Comparing methods with experiment: lattice constant a

### Li3NdBi2 (P-3m1)
| source | value | notes |
|---|---|---|
| DFT-PBEsol | 4.657 Å | calculated |
| measured | 4.66 Å | 200 K, diffraction |

### Gd2Pt2O7 (Fd-3m)
| source | value | notes |
|---|---|---|
| PBE+U | 10.37 Å | calculated |
| measured | 10.263 Å | 300 K, powder XRD |

### Yb2MnS4 (Fd-3m)
| source | value | notes |
|---|---|---|
| DFT-PBEsol | 10.72 Å | calculated |
| measured | 10.949 Å | spinel |

### La2C3 (I-43d)
| source | value | notes |
|---|---|---|
| DFT-PBE | 8.822 Å | calculated |
| DFT-r2SCAN | 8.828 Å | calculated |
| measured | 8.79 Å | 5 K, neutron powder diffraction |

### Mn3O4 (I41/amd)
| source | value | notes |
|---|---|---|
| DFT-PBEsol | 5.662 Å | calculated |
| DFT-PBE | 5.754 Å | calculated |
| DFT-HSE06 | 5.745 Å | calculated |
| measured | 5.75 Å | tetragonal |
| measured | 8.14 Å | α, hausmannite, tetragonal, large F-centred cell, approximate, X-ray diffraction |
| measured | 5.762 Å | hausmannite |
| measured | 5.76 Å | hausmannite |

### Ca2NBr (R-3m)
| source | value | notes |
|---|---|---|
| DFT-PBEsol | 3.664 Å | calculated |
| DFT-r2SCAN | 3.71 Å | calculated |
| measured | 3.717 Å | - |

### Ca2ZnSi2O7 (P-421m)
| source | value | notes |
|---|---|---|
| DFT (LDA) | 7.7 Å | calculated |
| DFT-r2SCAN | 7.81 Å | calculated |
| DFT-HSE06 | 7.834 Å | calculated |
| measured | 7.87 Å | melilite type, tetragonal |

### CsC (P-62m)
| source | value | notes |
|---|---|---|
| DFT-r2SCAN | 8.609 Å | calculated |
| measured | 8.637 Å | - |

### Mo2Ni3P (P63/mmc)
| source | value | notes |
|---|---|---|
| DFT-PBE | 4.749 Å | calculated |
| DFT-PBEsol | 4.697 Å | calculated |
| measured | 4.688 Å | MgZn2 type, X-ray diffraction |

### ErRu2Si2 (I4/mmm)
| source | value | notes |
|---|---|---|
| DFT-PBEsol | 4.137 Å | calculated |
| measured | 4.026 Å | diffraction |

### alpha-domeykite (Cu3As)
| source | value | notes |
|---|---|---|
| DFT (LDA) | 9.417 Å | calculated |
| measured | 9.619 Å | domeykite, cubic |

### Ba3Sc2Cu2O5S2 (I4/mmm)
| source | value | notes |
|---|---|---|
| DFT-r2SCAN | 4.137 Å | calculated |
| DFT-HSE06 | 4.135 Å | calculated |
| measured | 4.145 Å | synchrotron powder XRD |
| measured | 4.146 Å | powder XRD |